Calculated properties

* In2Ga2AlP5 (indium gallium aluminum phosphide) in Cm: SevenNet-l3i5 (machine-learned potential) energy of formation -0.38 eV/atom
* zinc blende BeS in F-43m: DFT-PBEsol calculated band gap 2.97 eV; vs experimental value: band gap 5.5 eV
* CaGaGeH in P3m1: PET-OMat-S (machine-learned potential) volume 17.8 Å³/atom; vs experimental value: volume 17.90 Å³/atom (diffraction)
* monoclinic ZrO2 in P21/c, neutral Zr vacancy, 24-atom cell: DFT-PBEsol net spin moment of the cell 4 μB, largest spin moment on one atom 0.709 μB
* ZnSiN2 in R3m: DFT-PBE bulk modulus 168 GPa
* t-HfO2 (100) surface, 5.3 Å thick layer: DFT-PBE electron affinity 2.09 eV; vs experimental value: HfO2 (phase not stated): electron affinity 2.7 eV
* PtSn4 intermetallic in Ccce, (001)-oriented surface, 12.8 Å thick layer: PET-OMAD-S (machine-learned potential) surface energy 0.77 J/m2
* InGaAlP3 (indium gallium aluminum phosphide) in Cm, (010)-oriented surface, 6.0 Å thick layer: HSE06@PBE calculated band gap 1.35 eV
* Ti2ZrNbGe2Si6 in C222: r²SCAN+D3(BJ)-ATM energy of formation -0.51 eV/atom
* Ga4Sb3As in P-43m: DFT (LDA) density of states within about 0.4 eV of the Fermi level 0.036 states/eV per atom, highest zone-centre vibration of the computed cell 238.3 cm⁻¹, energy of mixing from GaSb and GaAs in the F-43m structure 21.78 meV/atom
* CdHgZn3S5 (cadmium mercury zinc sulfide) in R3m, (11-20)-oriented surface, 5.9 Å thick layer: DFT-PBE ionization energy 6.01 eV
* TiNbGe4 in Amm2, (010) surface, 7.4 Å film: MACE-MPA-0 (machine-learned potential) surface energy 1.64 J/m2
* RuCo3Si4 in R3: LAK (remark: doubtful) density of states within about 0.4 eV of the Fermi level 0.250 states/eV per atom, spin polarisation near the Fermi level 3.01 %
* In6TeSe2S3 in Cm, sheet, 1 layer: DFT-HSE06 (remark: doubtful) electron affinity 4.27 eV
* PdPtTe2Se2 in P3m1: DFT-PBEsol lattice constant a 3.909 Å, lattice constant c 9.800 Å
* LiMg2Pt intermetallic in Fm-3m, (110)-oriented surface, 9.0 Å thick layer: WC (remark: doubtful: it includes the strain energy of another functional's geometry) surface energy 1.07 J/m2
* YAuGe (yttrium gold germanide) in P63mc, (11-20)-oriented surface, 6.7 Å thick layer: DFT-PBE surface energy 1.23 J/m2
* monoclinic InGaO3 (100) surface, 6.4 Å thick layer: DFT (LDA) ionization energy 7.07 eV
* Pd3Pt5 intermetallic in I4/mmm: EAM (force field) transverse speed of sound in a polycrystal 1.890 km/s, elastic Debye temperature 259.0 K
* tetragonal SrTiO3 in I4/mcm: DFT-PBEsol (remark: doubtful: it includes the strain energy of another functional's geometry) energy of formation -3.42 eV/atom; vs experimental value: SrTiO3 (Pm-3m): formation enthalpy -1680.7 kJ/mol (298 K)
* IrCoCuAl3 intermetallic in P4mm: DFT (LDA) density of states within about 0.4 eV of the Fermi level 0.331 states/eV per atom, largest spin moment on one atom 0.001 μB
* Sc2InN3 in I4/mmm: DFT (LDA) lattice constant a 3.175 Å, lattice constant c 13.58 Å, density 5.987 g/cm³, mean distance to the nearest neighbour 2.199 Å, mean distance from In to its 6 nearest neighbours 2.274 Å
* HfSSe in C2/m, free-standing 2D crystal, 2 ML: DFT (LDA) electron affinity 5.49 eV
* PdAuSn2 intermetallic in P-3m1, (11-20)-oriented surface, 8.5 Å thick layer: DFT-PBE density of states within about 0.2 eV of the Fermi level 0.649 states/eV per atom
* ThCr2Si2-type BaFe2As2 (101) surface, 3.8 Å thick layer: r²SCAN+rVV10 (remark: doubtful) calculated band gap 0.00 eV; vs experimental value: bulk BaFe2As2 (phase not stated): band gap 0 eV (a metal, no gap)
* Sc4AlInN6 (scandium aluminum indium nitride) in C2/m, (010)-oriented surface, 4.7 Å thick layer: DFT-PBEsol surface energy 3.05 J/m2
* TiO2-II (010) surface, 5.5 Å thick layer: MACE-MPA-0 (machine-learned potential) surface energy 0.68 J/m2; vs experimental value: TiO2 (rutile, P42/mnm): mean surface energy 2.2 J/m² (anhydrous surface)
* NbC (niobium carbide) in P63/mmc, (0001)-oriented surface, 11.1 Å thick layer: RPBE calculated band gap 0.00 eV; vs experimental value: bulk NbC (NaCl type, Fm-3m): band gap 0 eV (a metal, no gap)
* YScF6 in Fm-3m, Ti substituting for Y, 1 in 4: revPBE (remark: doubtful: it includes the strain energy of another functional's geometry) substitution energy 3.80 eV
* Ir3Al intermetallic in Pm-3m, neutral iridium on the aluminum site, 32-atom supercell: TPSS density of states within about 0.4 eV of the Fermi level 0.835 states/eV per atom
* In5P4As in R3m, (11-20) surface, 6.4 Å film: DFT-PBE surface energy 0.58 J/m2
* LaRh2B2C in I4/mmm, (100) surface, 3.9 Å film: DFT-PBEsol surface energy 1.98 J/m2